CdSiBi2 [I-42d], -2% uniaxial strain along [100]
functional: PET-OMat-S (machine-learned potential)
average volume per atom: 35.0 A^3/atom

rocksalt YSe
functional: PET-OMat-S (machine-learned potential)
average volume per atom: 24.0 A^3/atom
experiment: volume = 23.76 Å³/atom (diffraction)

Ta3C2S [P63/mmc]
functional: PBEsol
average volume per atom: 12.3 A^3/atom

cubic pyrochlore Ca2Ta2O7, at 7.5 GPa
functional: LAK
average volume per atom: 12.6 A^3/atom
experiment: Ca2Ta2O7 (Fd-3m) at ambient pressure: volume = 12.67 Å³/atom (diffraction)

TiAl3-type TaPd3, +3% biaxial strain in the (001) plane
functional: r2SCAN
average volume per atom: 15.6 A^3/atom
experiment: unstrained TaPd3 (I4/mmm): volume = 15.01 Å³/atom (diffraction)

chalcopyrite MgSiN2 [I-42d], +1.5% uniaxial strain along [110]
functional: PET-OMat-S (machine-learned potential)
average volume per atom: 10.9 A^3/atom

HgZnSe2 [I-42d]
functional: r2SCAN+D3(BJ)-ATM
average volume per atom: 25.5 A^3/atom

K6OTe2 [Fm-3m]
functional: r2SCAN
average volume per atom: 33.8 A^3/atom

SrRhGe3 [I4mm], at 5 GPa
functional: HSE12
average volume per atom: 18.9 A^3/atom

CsPbCl3 [R-3c]
functional: PET-MAD-S 1.6 (machine-learned potential)
average volume per atom: 35.8 A^3/atom
experiment: CsPbCl3 (Pm-3m): volume = 35.22 Å³/atom (diffraction)

Hg4CdSe2Te3 [Imm2], -0.5% biaxial strain in the (010) plane
functional: HSE06
average volume per atom: 32.6 A^3/atom

Al5InAs6 [P-31m], -3% uniaxial strain along [1-100]
functional: HSE03
average volume per atom: 18.8 A^3/atom

CoSn2 [Fm-3m], +0.5% biaxial strain in the (001) plane
functional: r2SCAN+rVV10+SOC
average volume per atom: 19.1 A^3/atom
experiment: unstrained CoSn2 (I4/mcm): volume = 18.42 Å³/atom (diffraction)

Ba2SrW2O9 [R-3m]
functional: PET-OMat-S (machine-learned potential)
average volume per atom: 14.5 A^3/atom

Rb4KAgTe2H2 [I4/mmm]
functional: LDA
average volume per atom: 28.5 A^3/atom

GaAlN2 [Cm], +2.25% uniaxial strain along [100]
functional: SevenNet-l3i5 (machine-learned potential)
average volume per atom: 11.3 A^3/atom

rocksalt ScSe [Fm-3m]
functional: HSE06
average volume per atom: 20.1 A^3/atom
experiment: volume = 20.09 Å³/atom (diffraction)

scheelite-type BaMoO4, -0.75% biaxial strain in the (001) plane
functional: PET-OMat-S (machine-learned potential)
average volume per atom: 17.3 A^3/atom
experiment: unstrained BaMoO4 (I41/a): volume = 16.67 Å³/atom (298 K, diffraction)

Mg4ScAg [P4/mmm]
functional: MACE-MPA-0 (machine-learned potential)
average volume per atom: 21.6 A^3/atom

GaAl5N3As3 [P3m1]
functional: PBEsol
average volume per atom: 15.9 A^3/atom

Bi2Sb4O8Te [P-1]
functional: PBEsol
average volume per atom: 19.9 A^3/atom

SnSi3 [P3m1]
functional: PET-MAD-S 1.6 (machine-learned potential)
average volume per atom: 23.6 A^3/atom

ZrHfN2 [Pmmn]
functional: r2SCAN+D3(BJ)
average volume per atom: 11.7 A^3/atom

Tl2SnTe [I-42d]
functional: r2SCAN
average volume per atom: 39.3 A^3/atom